First-principles data

compound	symmetry	case	method	remark	result	lab value
PtSeTe	C2/m, monoclinic	substitutional vanadium impurity at the Pt site (next to 6 Se), 1 in 12	r²SCAN+D3(BJ)-ATM	-	density of states within about 0.4 eV of the Fermi energy 0.294 states/eV per atom; spin polarization P close to the Fermi level 17.17 %; net spin magnetic moment per cell 2.239 Bohr magnetons; largest local spin magnetic moment μ_spin 2.055 Bohr magnetons	-
TiRhCuAl	F-43m, cubic	neutral antisite Al on the Ti sublattice (Al_{Ti}), 32-atom cell	r²SCAN+D3(BJ)	-	density of states within about 0.4 eV of the Fermi energy 0.594 states/eV per atom	-
Co3CuS8	R-3, rhombohedral	substitutional Mn impurity at the Co site (Mn_{Co}), 1 in 6	r2SCAN	-	density of states within about 0.4 eV of the Fermi energy 0.366 states/eV per atom; spin polarization P close to the Fermi level 45.38 %; net spin magnetic moment per cell 4.288 Bohr magnetons; largest local spin magnetic moment μ_spin 1.012 Bohr magnetons	-
TiNbCo6	Fm-3m, cubic	substitutional Zr impurity at the Ti site (Zr_{Ti}), 1 in 4	PBEsol	-	density of states within about 0.4 eV of the Fermi energy 1.248 states/eV per atom	-
MnV2O4	I41/amd	-	r2SCAN	not the ground state	density of states within about 0.4 eV of the Fermi energy 0.569 states/eV per atom; spin polarization P close to the Fermi level 99.25 %; largest local spin magnetic moment μ_spin 4.153 Bohr magnetons	MnV2O4 (Fd-3m): ordered moment 4.2 μB (for Mn, roughly, at 5 K, by neutron diffraction, on a powder)
Heusler FeCo2Ge	Fm-3m	Mg substituting for Co, 12.5% Mg	r2SCAN	-	density of states within about 0.4 eV of the Fermi energy 0.369 states/eV per atom; spin polarization P close to the Fermi level -28.18 %; net spin magnetic moment per cell 22.87 Bohr magnetons; largest local spin magnetic moment μ_spin 3.113 Bohr magnetons	-
Sc5Si3	P6_3/mcm, hexagonal	substitutional Zr impurity at the Sc site (Zr_{Sc}) (15-fold site), 1 in 20	r2SCAN	-	density of states within about 0.4 eV of the Fermi energy 0.596 states/eV per atom	-
CaPd2PAs	I4mm, tetragonal	substitutional Bi impurity at the As site (Bi_{As}), 1 in 9	AM05	-	density of states within about 0.4 eV of the Fermi energy 0.399 states/eV per atom	-
V3Cr3Mn2	Pmmm, orthorhombic	-	r2SCAN	-	density of states within about 0.4 eV of the Fermi energy 0.550 states/eV per atom	-
Cr6InSi	Pm-3, cubic	-	r2SCAN	-	density of states within about 0.4 eV of the Fermi energy 0.680 states/eV per atom	-
Ca2IrNi4Sb3	C222, orthorhombic	-	WC	-	density of states within about 0.4 eV of the Fermi energy 0.850 states/eV per atom	-
Ca4Cd3CuO8	I4/mmm	-	r2SCAN	-	density of states within about 0.4 eV of the Fermi energy 0.169 states/eV per atom	-
Mn4VFeGe2N2	I422, tetragonal	-	LDA	doubtful	density of states within about 0.4 eV of the Fermi energy 1.012 states/eV per atom; spin polarization P close to the Fermi level -17.13 %	-
Fe2AlGe	P4/mmm, tetragonal	-	PBEsol	-	density of states within about 0.4 eV of the Fermi energy 0.876 states/eV per atom; largest local spin magnetic moment μ_spin 0.000 Bohr magnetons; spin polarization P close to the Fermi level -3.81 %	-
PdCu3N (copper palladium nitride)	Pm-3m, cubic	substitutional As impurity at the N site (As_{N}), 1 in 7	vdW-DF3-opt1	-	density of states within about 0.4 eV of the Fermi energy 0.138 states/eV per atom	-
Ta2TiC2Si	I4mm, tetragonal	neutral Ti vacancy defect (Vac_{Ti}), 30-atom cell	r²SCAN+SOC	-	density of states within about 0.4 eV of the Fermi energy 0.405 states/eV per atom	-
Ta11Nb	Cmmm, orthorhombic	-	optB86b-vdW	-	density of states within about 0.4 eV of the Fermi energy 1.348 states/eV per atom	-
Sc3ZrSn2	P-4m2, tetragonal	substitutional Nb impurity at the Zr site (Nb_{Zr}), 1 in 4	r²SCAN+D3(BJ)-ATM	-	density of states within about 0.4 eV of the Fermi energy 0.713 states/eV per atom	-
Hf4TaC5	R-3m, rhombohedral	-	optB88-vdW	-	density of states within about 0.4 eV of the Fermi energy 0.201 states/eV per atom	-
Mg4Ta3TiN8	R-3m, rhombohedral	-	HSE06	-	density of states within about 0.4 eV of the Fermi energy 0.213 states/eV per atom	-
CaSr3Pd	Fmm2, orthorhombic	-	LDA	-	density of states within about 0.4 eV of the Fermi energy 0.602 states/eV per atom	-
TaVSi	Pnma	Al substituting for Si, 1 in 8	HISS	-	density of states within about 0.4 eV of the Fermi energy 0.262 states/eV per atom	-
Ti4CuAl	P4/mmm, tetragonal	-	PBEsol	-	density of states within about 0.4 eV of the Fermi energy 0.973 states/eV per atom	-
TlSe-type In0.5Ga0.5Se	-	neutral He interstitial (He_{i}), 32-atom cell	PBEsol	-	density of states within about 0.4 eV of the Fermi energy 0.131 states/eV per atom	-
Ti5N2	P-1, triclinic	neutral Ti vacancy defect (Vac_{Ti}) (site 1 of 3), 28-atom cell	rev-vdW-DF2	-	density of states within about 0.4 eV of the Fermi energy 0.861 states/eV per atom	-
IrCuIn4	Fmmm	Fe substituting for Cu, 1 in 4	r2SCAN	-	density of states within about 0.4 eV of the Fermi energy 0.492 states/eV per atom; spin polarization P close to the Fermi level -3.25 %; net spin magnetic moment per cell 3.09 Bohr magnetons; largest local spin magnetic moment μ_spin 2.923 Bohr magnetons	-
BaPd2Al	R-3m, rhombohedral	neutral antisite Pd on the Al sublattice (Pd_{Al}), 52-atom cell	PBEsol	-	density of states within about 0.4 eV of the Fermi energy 0.450 states/eV per atom	-
NbW5Mo2	C2/m, monoclinic	-	r2SCAN	-	density of states within about 0.4 eV of the Fermi energy 0.438 states/eV per atom	-
Pt7Ag5	P2/m, monoclinic	substitutional Pd impurity at the Ag site (Pd_{Ag}) (next to 5 Ag and 7 Pt), 1 in 10	HSE06	-	density of states within about 0.4 eV of the Fermi energy 0.592 states/eV per atom	-
Sr2Pd4Ga3Al	P-4m2, tetragonal	neutral Sr vacancy defect (Vac_{Sr}), 40-atom cell	HSE06	-	density of states within about 0.4 eV of the Fermi energy 0.417 states/eV per atom	-
Hf2Zn3In	Fmmm, orthorhombic	neutral Hf vacancy defect (Vac_{Hf}) (next to 2 Hf, 2 In and 10 Zn), 36-atom cell	r²SCAN+SOC	-	density of states within about 0.4 eV of the Fermi energy 0.466 states/eV per atom	-
famatinite (Cu3SbS4)	-	-	LDA	-	density of states within about 0.4 eV of the Fermi energy 0.295 states/eV per atom	-